DFT results

[r2SCAN meta-GGA] Li4O4S2 in C2, #5: formation energy = -1.82 eV per atom
[r2SCAN meta-GGA] Hg3Pa in Fm-3m, #225: formation energy = 0.00 eV per atom
[r2SCAN meta-GGA] Er3Pt2 in I4/mcm, #140, (110) slab: surface energy = 1.22 J/m²
[r2SCAN+U] Ba2NiO6Th in Fm-3m, #225: theoretical least direct gap = 1.68 eV
[r2SCAN meta-GGA] inverse perovskite AlNSc3: density = 3.42 g/cm³, energy above competing phases = -81 meV/atom, cohesive energy = 5.29 eV/atom, states at Fermi level = 0.48 per eV per atom
[HSE06 hybrid DFT] Al2CdS4 in P21, #4: theoretical band gap = 3.36 eV [lab value: Al2CdS4 (tetragonal, I-4): band gap 4.2 eV (approximate)]
[r2SCAN meta-GGA] Cu6Rh14Sn9 in C2/m, #12, (001) slab: adsorption energy of whole CH4 in r2SCAN = -0.18 eV
[HSE06 hybrid DFT] AgSe2Y in P212121, #19: theoretical band gap = 1.99 eV
[r2SCAN+rVV10] ordered MgSe0.5S0.5 in P4/mmm, #123: formation energy = -1.56 eV per atom
[r2SCAN meta-GGA] F6Li2Sn in P42/mnm, #136: density = 4.07 g/cm³, energy above competing phases = 10 meV/atom, cohesive energy = 4.28 eV/atom
[HSE06 hybrid DFT] AlGaO3 in Pna21, #33: theoretical band gap = 5.44 eV [lab value: AlGaO3 (alloy, R-3c): band gap 6.45 eV (film, XPS energy-loss onset)]
[r2SCAN meta-GGA] Cs2Mg2O12S3 in P63, #173, (11-21) slab (remark: perhaps lowered by a distortion): surface energy = 0.56 J/m²
[RPBE] −1% strained Pt3Sn/Re(0001) surface at 200 °C: lowest exchange energy with the second layer = 0.82 eV
[r2SCAN meta-GGA] ordered Mg0.5Zn0.5O in P3m1, #156: density = 4.28 g/cm³, energy above competing phases = 53 meV/atom, cohesive energy = 4.47 eV/atom
[r2SCAN meta-GGA] ordered W0.5Mo0.5B3 in R3m, #160: volume = 9.1 Å³ per atom
[r2SCAN meta-GGA] CaIn2O4 in Fd-3m, #227: density = 5.55 g/cm³, energy above competing phases = 16 meV/atom, cohesive energy = 4.85 eV/atom
[r2SCAN+rVV10] Na4Te8Th3 in R-3m, #166: net magnetic moment = 0.00 μB per atom
[DFT (PBE)] LaSbZr in P4/nmm, #129: largest atomic moment = 0.12 μB, magnetisation = 0.04 T, size of the spin polarisation at Fermi level = 2 %, lead of parallel spins over the best other order = 3 meV per magnetic atom
[HSE06, with the vacuum from r2SCAN+rVV10] Al3AsSe3 in Cm, #8, (010) slab: ionisation energy by HSE06 = 5.75 eV, electron affinity by HSE06 at the most stable face = 3.83 eV
[r2SCAN meta-GGA] BaO2Ra in Fd-3m, #227: density = 7.33 g/cm³, energy above competing phases = 5 meV/atom, cohesive energy = 4.93 eV/atom
[r2SCAN meta-GGA] Pd2Pt3Ga in Cm: formation energy = -0.32 eV per atom
[r2SCAN meta-GGA] clinobarylite (BaBe2O7Si2), (110) slab: surface energy = 0.93 J/m²
[r2SCAN+rVV10] In2Lu5Te8 in P2/m, #10: density = 7.52 g/cm³, cohesive energy = 4.48 eV/atom, states at Fermi level = 0.152 per eV per atom
[DFT (PBE)] Co3W in Pm-3m, #221, (111) slab: work function = 5.14 eV